r2SCAN run on HfTiNi2Si2 in No. 160, -1.5% isotropic strain within the (0001) plane finished: conduction-band effective mass = 0.78 m₀
DD-RSH-CAM run on Xe (xenon) in No. 194, at p = 6 GPa finished: calculated direct gap Eg,dir = 9.429 eV [experiment: Xe (Fm-3m) at ambient pressure: band gap 9.28 eV (experimental value quoted from Haensel et al.)]
r2SCAN run on Pt2Ni3TiAl6 in No. 38, uniaxial ε_[100] = +2.25%, ε⊥ = 0 finished: average nearest-neighbor distance = 2.540 Å, minimum first-shell distance around Pt = 2.603 Å, maximum distance from Pt to its first-shell neighbors = 3.319 Å
HSE06 run on Mn3FeCo2Ni6 in No. 25 finished: magnetic moment = 1.8 μ_B/atom